Calculated properties

Compound  Space group  System  experimental value  Theory  Remark  Result
FeMoO4Cl  P4/nmm  -  a = 6.685, c = 5.089 Å (diffraction)  r2SCAN+rVV10  not the ground state  lattice constant a 6.660 Å; length of lattice vector c 5.236 Å; calculated density 3.592 g/cc; mean distance to the closest neighbouring atom 1.855 Å; avg. interlayer spacing 5.236 Å
rutile-type iridium dioxide  -  vanadium replacing Ir, 1 out of 8  -  r2SCAN meta-GGA  -  lattice constant a 4.487 Å; length of lattice vector c 3.137 Å; mean distance between the dopant and its 6 nearest neighbours 1.941 Å; relative change in mean atomic volume -0.802 %
rock salt calcium monoselenide  No. 225  -  a = 5.91 Å (rocksalt), density 3.82 g/cm³  GGA-PBEsol  -  lattice constant a 5.876 Å; calculated density 3.898 g/cc; mean distance to the closest neighbouring atom 2.938 Å; average distance from Ca to its 6 nearest neighbors 2.938 Å
ScPtSn intermetallic  -  (110) thin film, with a thickness of about 9 Å  -  GGA-PBEsol  -  lattice constant a 4.483 Å; b-axis length 6.340 Å; mean distance to the closest neighbouring atom 2.645 Å; thickness d from the bottommost to the topmost atom 6.768 Å
Co2Al5  P63/mmc  -  a = 7.656, c = 7.593 Å (D8_11)  r2SCAN meta-GGA  -  lattice constant a 7.612 Å; length of lattice vector c 7.521 Å
CN  No. 58  -  a = 3.935 Å (single crystal, synchrotron single-crystal XRD, on the paper's own axes)  HSE06 hybrid DFT  -  lattice constant a 3.913 Å; b-axis length 5.262 Å; length of lattice vector c 2.357 Å
Ba$_{2}$SnTe$_{3}$ (barium tin telluride)  No. 2  I$_{Te}$ (5-fold site), 1 out of 18  -  r2SCAN meta-GGA  -  lattice constant a 6.986 Å; b-axis length 8.419 Å; length of lattice vector c 9.716 Å; relative change in mean atomic volume 0.042 %
Sc$_{2}$PBi  No. 166  Hf$_{Sc}$, 1 out of 14  -  r2SCAN meta-GGA  -  lattice constant a 3.926 Å; length of lattice vector c 20.20 Å; mean distance between the dopant and its 3 nearest neighbours 2.621 Å; relative change in mean atomic volume -0.437 %